Computed values

DFT-LDA gives LaAuAl (No. 189) (same cell size and shape as LaNiAl) (remark: doubtful) a N(E) within ~0.2 eV of EF of 0.376 states/eV per atom.
DFT (PBEsol) predicts that NbP (No. 160) (same cell size and shape as ZrP) has a N(E) within ~0.2 eV of EF of 0.944 states/eV per atom, a mean carrier speed at the Fermi energy of 3.528 10⁵ m/s, a Drude ħω_p (rms average over x, y and z) of 4.538 eV, a basal-plane Drude plasma energy ħω_p of 4.292 eV, an intraband plasma energy for polarisation parallel to the c axis of 4.993 eV and a ⟨ρλ⟩ (orientational average) of 9.151 10⁻¹⁶ Ω m².
SCAN+rVV10 predicts that Ru3Zn (P-6m2) (+1% biaxial strain in the (10-10) plane) has a N(E) within ~0.2 eV of EF of 0.517 states/eV per atom and a mean carrier speed at the Fermi energy of 5.374 10⁵ m/s.
optPBE-vdW gives NbAgNi4 (F-43m) a N(E) within ~0.2 eV of EF of 0.716 states/eV per atom, an arithmetic mean of the Voigt and Reuss shear moduli of 84.91 GPa, an aggregate Young's modulus Y (VRH) of 221.1 GPa, an elastic constant C11 of 279.3 GPa, an elastic constant C12 of 139.9 GPa and an elastic constant C44 of 96.90 GPa.
DFT (r2SCAN) predicts that D022 TaPd3 (I4/mmm) (+1.5% biaxial strain in the (001) plane) has a N(E) within ~0.2 eV of EF of 0.352 states/eV per atom, a mean carrier speed at the Fermi energy of 5.457 10⁵ m/s, an E_strained − E_unstrained of 6.804 meV atom⁻¹ and an average in-plane stress (tensile positive) of 4.536 GPa.
DFT (r2SCAN) gives In₂NAs (No. 156) (biaxially strained by -1.5% in the (101̄0) plane) a N(E) within ~0.2 eV of EF of 0.142 states/eV per atom, a Drude ħω_p (rms average over x, y and z) of 1.955 eV, a ⟨ρλ⟩ (orientational average) of 59.36 10⁻¹⁶ Ω m², an E_strained − E_unstrained of 4.052 meV atom⁻¹ and an average in-plane stress (tensile positive) of -1.977 GPa.
DFT (r2SCAN) predicts that FePdCu₂ (No. 99) (-2% [100] uniaxial strain) has a N(E) within ~0.2 eV of EF of 0.504 states/eV per atom, a mean carrier speed at the Fermi energy of 5.054 10⁵ m/s, a spin polarisation in the vicinity of the Fermi level of -39.74 %, a maximum local spin moment of 3.169 μ_B, an E_strained − E_unstrained of 2.352 meV atom⁻¹ and a uniaxial stress σ (positive in tension) of -3.129 GPa.
TM predicts that Sn2Pb3Si3 (Cmm2) (-1% biaxial strain in the (001) plane) has a N(E) within ~0.2 eV of EF of 0.181 states/eV per atom.
WC gives TaIr (Cmcm) a N(E) within ~0.2 eV of EF of 0.599 states/eV per atom and a mean carrier speed at the Fermi energy of 4.014 10⁵ m/s.
DFT (PBEsol) predicts that Hf₄CuGaC₂ (No. 187) has a N(E) within ~0.2 eV of EF of 0.495 states/eV per atom, an arithmetic mean of the Voigt and Reuss shear moduli of 41.81 GPa, an aggregate Young's modulus Y (VRH) of 114.8 GPa, an elastic constant C11 of 295.1 GPa, an elastic constant C12 of 88.34 GPa and an elastic constant C13 of 92.34 GPa.
BLYP predicts that MoPt₄ (No. 87) (biaxially strained by -1% in the (001) plane) has a N(E) within ~0.2 eV of EF of 0.904 states/eV per atom.
hybrid DFT (HSE06) gives MgAgZn₂Se₄ (No. 121) (remark: doubtful: the average over energy may be far from the value at the Fermi level itself, and can even change the other way) a N(E) within ~0.2 eV of EF of 0.501 states/eV per atom.
hybrid DFT (HSE06) gives CaAu₄ZnIn (No. 119) a N(E) within ~0.2 eV of EF of 0.327 states/eV per atom, an arithmetic mean of the Voigt and Reuss shear moduli of 19.71 GPa, an aggregate Young's modulus Y (VRH) of 55.24 GPa, an elastic constant C11 of 127.3 GPa, an elastic constant C12 of 92.58 GPa and an elastic constant C13 of 60.79 GPa.
DFT (r2SCAN) gives Ta₃NbAsBi₃ (No. 8) a N(E) within ~0.2 eV of EF of 0.316 states/eV per atom.
hybrid DFT (HSE06) predicts that ordered Si₀.₅Ge₀.₂₅Sn₀.₂₅ (No. 156) (biaxially strained by -2% in the (101̄0) plane) has a N(E) within ~0.2 eV of EF of 0.059 states/eV per atom.
DFT (PBEsol) predicts that ZrPd₂ (No. 139) has a N(E) within ~0.2 eV of EF of 0.614 states/eV per atom and a mean carrier speed at the Fermi energy of 3.859 10⁵ m/s.
rVV10 predicts that Hf₂NbAs (No. 123) has a N(E) within ~0.2 eV of EF of 0.631 states/eV per atom and a mean carrier speed at the Fermi energy of 4.099 10⁵ m/s.
hybrid DFT (HSE06) gives V₃Cu₄ (No. 191) a N(E) within ~0.2 eV of EF of 0.413 states/eV per atom.
r2SCAN+SOC gives TiPtHg (P4/nmm) a N(E) within ~0.2 eV of EF of 0.783 states/eV per atom.
DFT (r2SCAN) predicts that TiW (No. 74) (same cell size and shape as TiV) has a N(E) within ~0.2 eV of EF of 1.048 states/eV per atom, a mean carrier speed at the Fermi energy of 3.880 10⁵ m/s, a Drude ħω_p (rms average over x, y and z) of 5.726 eV and a ⟨ρλ⟩ (orientational average) of 7.042 10⁻¹⁶ Ω m².
DFT (r2SCAN) gives SnInSeS (R3m) a N(E) within ~0.2 eV of EF of 0.559 states/eV per atom and a mean carrier speed at the Fermi energy of 5.226 10⁵ m/s.
SOGGA predicts that CrNi₅ (No. 65) has a N(E) within ~0.2 eV of EF of 1.469 states/eV per atom, a spin polarisation in the vicinity of the Fermi level of 19.50 % and a maximum local spin moment of 1.207 μ_B.
DFT (r2SCAN) predicts that VAu4 (I4/mmm) (-1.5% biaxial strain in the (001) plane) has a N(E) within ~0.2 eV of EF of 0.598 states/eV per atom, an E_strained − E_unstrained of 2.782 meV atom⁻¹ and an average in-plane stress (tensile positive) of -1.785 GPa.
hybrid DFT (HSE06) gives Sc₂RuPt (No. 123) (+3% biaxial (100) strain at constant perpendicular cell length) (remark: doubtful) a N(E) within ~0.2 eV of EF of 0.188 states/eV per atom and a mean carrier speed at the Fermi energy of 6.680 10⁵ m/s.
hybrid DFT (HSE06) gives WAl₂ (No. 63) (6 GPa) a N(E) within ~0.2 eV of EF of 0.161 states/eV per atom.
MS2 gives Hf₅Pt₃ (No. 115) (+3% [001] uniaxial strain) a N(E) within ~0.2 eV of EF of 0.733 states/eV per atom.
hybrid DFT (HSE06) predicts that InSH (No. 187) has a N(E) within ~0.2 eV of EF of 0.174 states/eV per atom and a mean carrier speed at the Fermi energy of 7.016 10⁵ m/s.
DFT (PBEsol) predicts that ordered Sn₀.₅Ge₀.₅ (No. 186) (-0.5% [0001] uniaxial strain) has a N(E) within ~0.2 eV of EF of 0.039 states/eV per atom, an E_strained − E_unstrained of 0.249 meV atom⁻¹ and a uniaxial stress σ (positive in tension) of -0.539 GPa.
r2SCAN+SOC predicts that MnAu₂ (No. 139) has a N(E) within ~0.2 eV of EF of 0.321 states/eV per atom, a maximum local spin moment of 4.113 μ_B and a maximum absolute site-resolved orbital moment m_orb of 0.011 μ_B. When MnAu2 (I4/mmm) is measured, the ordered moment is 3.6 μB (powder, for Mn, 0 K, neutron diffraction).
r2SCAN+rVV10 gives In₂S₂Te (No. 160) a N(E) within ~0.2 eV of EF of 0.229 states/eV per atom.
hybrid DFT (HSE06) predicts that Nb₅Fe (No. 65) has a N(E) within ~0.2 eV of EF of 0.581 states/eV per atom.
DFT-LDA predicts that GaP (No. 187) has a N(E) within ~0.2 eV of EF of 0.399 states/eV per atom, a mean carrier speed at the Fermi energy of 10.71 10⁵ m/s and a total energy per atom referenced to the zinc-blende (B3) structure of 453.0 meV atom⁻¹.